Simulation summary

[r²SCAN] ScInAl2N4 [I-4] (remark: without LO-TO splitting): maximum zone-center phonon frequency (no LO-TO splitting) = 691 cm^-1
[TASK] ordered Mg0.5Zn0.5O [P4/mmm]: calculated Eg (direct) = 4.728 eV; vs experimental value: Mg0.5Zn0.5O (alloy, P63mc): band gap = 4.5 eV (film)
[BEEF-vdW] B1 N1 [Fmm2], +1.8% [001]/[010] shear strain (remark: doubtful: it relaxed to a cell whose proportions differ from the given one's by over 8%): strain energy = -0.011 meV per atom, stress in shear = -0.023 GPa
[r²SCAN] Cd1 Pb4 Te5 [I4/mmm]: V/N = 33.7 A^3/atom
[PET-OMat-S+D3(BJ) (machine-learned potential)] Mg1 S1 Se2 Zn2 [Imm2]: formation energy = -0.91 eV per atom
[r²SCAN] Ta2Co2Ir3Rh [Fmmm]: calculated bandgap = 0.00 eV
[PBEsol] As2 Cd1 Mg1 P2 Sr4 [Pm]: electron band mass = 0.26 m₀
[AM05] Ta4Nb2C3 [P31m]: formation energy = -0.62 eV per atom